Calculated properties

| Compound | Symmetry | System | Theory | Remark | Result | observed |
|---|---|---|---|---|---|---|
| SnSiO$_4$ | F-43m, No. 216 | external pressure of 5 GPa | DFT (PBE) | - | lowest optical phonon at the zone centre (negative if imaginary) -168.7 cm⁻¹ | - |
| LaTaO4 | I-4m2 | +1% uniaxial strain along [110] | PET-MAD-S 1.6 (machine-learned potential) | - | volume 16.2 Å³ per atom | unstrained LaTaO4 (Cmc21): volume = 13.70 Å³/atom (diffraction) |
| CaMgAsI | Pmm2 | - | PET-OMat-S (machine-learned potential) | without LO-TO splitting | highest zone-center phonon frequency 322 cm⁻¹ | - |
| LaIrGe | I4$_1$md, No. 109 | keeping the LaAlGe lattice | DFT (PBEsol) | - | density of states within about 0.2 eV of the Fermi level 0.676 states/eV per atom; shear modulus (Hill average) 20.22 GPa; Young's modulus (Hill average) 56.80 GPa; elastic constant C11 127.7 GPa; elastic constant C12 63.29 GPa; elastic constant C13 96.68 GPa | - |
| K$_2$Bi$_2$Ni$_2$O$_7$ | P-3m1, No. 164 | - | PBE+U | - | volume 19.3 Å³ per atom | - |
| SrAlP | P4/nmm, No. 129 | - | DFT (r2SCAN) | - | density 2.963 g/cm³; mean distance to the nearest neighbour 2.511 Å; lattice constant a 4.291 Å; lattice constant c 8.863 Å; mean distance from the Al site to its first shell of neighbours 2.249 Å | - |
| Ru$_2$PtNi | P4/mmm, No. 123 | -1.2% uniaxial deformation along [100] | PET-OMat-S (machine-learned potential) | - | volume 13.5 Å³ per atom | - |
| TiTaNbAl9 | Fmm2 | - | DFT (r2SCAN) | - | density of states within about 0.4 eV of the Fermi level 0.257 states/eV per atom | - |
| BaS2 | C2/c | +1% biaxial strain in the (001) plane | DFT (PBEsol) | without LO-TO splitting | highest zone-center phonon frequency 455 cm⁻¹ | BaS2 (C2/c): highest zone-centre phonon = 474 cm⁻¹ (nanostructure, Raman) |
| SnGeSe$_2$ | Pmn2$_1$, No. 31 | Pm site ordering, fraction of unlike pairs = 100% | rev-vdW-DF2 | - | density 5.740 g/cm³; mean distance to the nearest neighbour 2.683 Å | - |
| SrPbRu2O6 | I-42m | +1% biaxial strain in the (001) plane, other dimensions held | DFT (PBE) | - | density of states within about 0.2 eV of the Fermi level 0.483 states/eV per atom; spin polarisation near the Fermi level -35.61 %; largest spin moment on one atom 1.002 μB; energy relative to the unstrained cell 2.587 meV/atom; mean in-plane stress, positive in tension 3.442 GPa | - |
| Nb$_5$VN$_3$ | Cm, No. 8 | under biaxial strain of +0.75% in the (001) plane | DFT (PBE) | - | volume 13.2 Å³ per atom | - |